First-principles data

SiGe in No. 51, +1.2% equibiaxial strain in (100) by DFT (PBE) -> minimum optical phonon frequency ω_min at the Γ point (imaginary modes negative) 101.2 1/cm
TaScSr2O6 in No. 123, fixed Sr2FeTaO6 cell by HSE06 hybrid DFT -> computed bandgap energy 2.6 eV
LaSc2RuO6 in R3 by MACE-MPA-0+D3(BJ) (machine-learned potential) -> second-order elastic constant C44 46.13 GPa
Zn2CdMg3Te6 in No. 156 by DFT (PBE) -> directionally averaged hole effective mass (harmonic mean) 0.345 m_0
InFeRbF6 in No. 74 by PBE+U -> largest local magnetic moment (spin contribution) 3.780 μ_B
TaTi2NbC4 in No. 47, at p = 16 GPa by DFT (PBEsol) -> DOS within ~0.2 eV of E_F 0.361 states/eV per atom
zinc-blende mercuric selenide in No. 216, +1.2% equibiaxial strain in (001) by r2SCAN meta-GGA -> theoretical density 7.779 g/cm^3, ⟨d_NN⟩ 2.687 Å, shortest bond length from Se to its first coordination sphere 2.687 Å, longest Se bond length in the first coordination shell 2.687 Å, lattice strain perpendicular to the (001) planes -1.871 % [expt.: unstrained HgSe (sphalerite, F-43m): density 8.25 g/cm³]
TiSnPb2O6 in No. 6 by DFT (PBE) -> electron band mass 0.60 m_0
magnesium germanium nitride (MgGeN2) in No. 156, +1% equibiaxial strain in (0001) by DFT (PBE) -> strain energy per atom 1.933 meV per atom, avg. in-plane stress (+ = tension) 2.849 GPa
Sn6SSe3Te2 in C2/m, -1.2% biaxial strain in the (001) plane by DFT (PBEsol) -> mean atomic volume 27 Å^3/atom
Zr3HfN4 in No. 123, +2.4% equibiaxial strain in (001) by DFT (PBE) -> mean atomic volume 12 Å^3/atom
Tl2TeI6 in No. 225 by vdW-DF (remark: doubtful) -> directionally averaged hole effective mass (harmonic mean) 0.872 m_0
anti-Ruddlesden–Popper Ba4As2O in No. 139 by PET-OMat-S+D3(BJ) (machine-learned potential) -> bulk modulus 41 GPa
pyrochlore cadmium pyroantimonate, +1% [001] uniaxial strain by DFT (PBEsol) -> theoretical density 6.973 g/cm^3, ⟨d_NN⟩ 2.053 Å, shortest bond length from Cd to its first coordination sphere 2.239 Å, longest Cd bond length in the first coordination shell 2.239 Å, mean strain normal to the load axis -0.293 %
MnFeCoGe in F-43m by DFT (PBE) -> DOS within ~0.2 eV of E_F 0.599 states/eV per atom, average v_F 1.639 10⁵ m/s, spin polarization ratio near the Fermi energy 90.70 %, largest local magnetic moment (spin contribution) 2.623 μ_B
AlBN2 in No. 156, -1% equibiaxial strain in (0001) by DFT-LDA -> electron band mass 0.50 m_0
Sn5C3 in Pmm2 by PET-MAD-S 1.6 (machine-learned potential) -> formation enthalpy 0.8 eV atom⁻¹
Cu2InAlO4 in C2/m, +1% uniaxial strain along [100] by HSEsol -> computed lowest direct band-gap energy E_dir 2.631 eV
ZnMgSe2 in No. 166 by DFT (PBEsol) -> mean atomic volume 19 Å^3/atom
GeHf2N4 in Pm by DFT (PBEsol) (remark: doubtful) -> electron band mass 0.40 m_0
In8PAs7 in No. 146, -0.75% [1-100] uniaxial strain by DFT (PBE) -> a-axis lattice constant 10.58 Å, c-axis lattice parameter 13.09 Å, theoretical density 5.758 g/cm^3, ⟨d_NN⟩ 2.635 Å, shortest bond length from As to its first coordination sphere 2.646 Å, longest As bond length in the first coordination shell 2.741 Å
InB3P2Sb2 in Pm by DFT (PBE) -> mean atomic volume 18 Å^3/atom
Ta2LuLaO8 in No. 5 by MACE-MPA-0 (machine-learned potential) -> bulk modulus 144 GPa
Sn2Ag5Hf in No. 25, -1% equibiaxial strain in (100) by PET-OMat-S (machine-learned potential) -> mean atomic volume 20 Å^3/atom
barium zinc tantalate (Ba3ZnTa2O9) in No. 164 by TPSS (remark: doubtful: it includes the strain energy of another functional's geometry) -> formation enthalpy -2.9 eV atom⁻¹
SiGe3 in No. 115, +3.6% equibiaxial strain in (001) by DFT (PBE) (remark: without LO-TO splitting) -> highest-frequency Γ mode without LO–TO splitting 360 1/cm
Hg2AsF in No. 187 by PBE+D3(BJ) (remark: doubtful: it includes the strain energy of another functional's geometry) -> formation enthalpy -0.5 eV atom⁻¹
La3Ni4Si4 in Immm, +1% biaxial strain in the (001) plane by DFT (PBEsol) -> computed bandgap energy 0.0 eV [expt.: unstrained La3Ni4Si4 (Immm): band gap 0 eV (a metal, no gap)]
LiNbO3-type ZnGeO3 in R3c by r2SCAN meta-GGA -> directionally averaged hole effective mass (harmonic mean) 2.459 m_0
AgLi2 in No. 191 by DFT (PBE) -> minimum optical phonon frequency ω_min at the Γ point (imaginary modes negative) -95.20 1/cm
B2 CoFe in Pm-3m, -1.2% biaxial strain in the (001) plane by MEAM (force field) -> mean atomic volume 12 Å^3/atom [expt.: unstrained CoFe (Pm-3m): volume 11.66 Å³/atom (diffraction)]
Nb4CAs3 in P3m1 by PW91 -> DOS within ~0.4 eV of E_F 0.527 states/eV per atom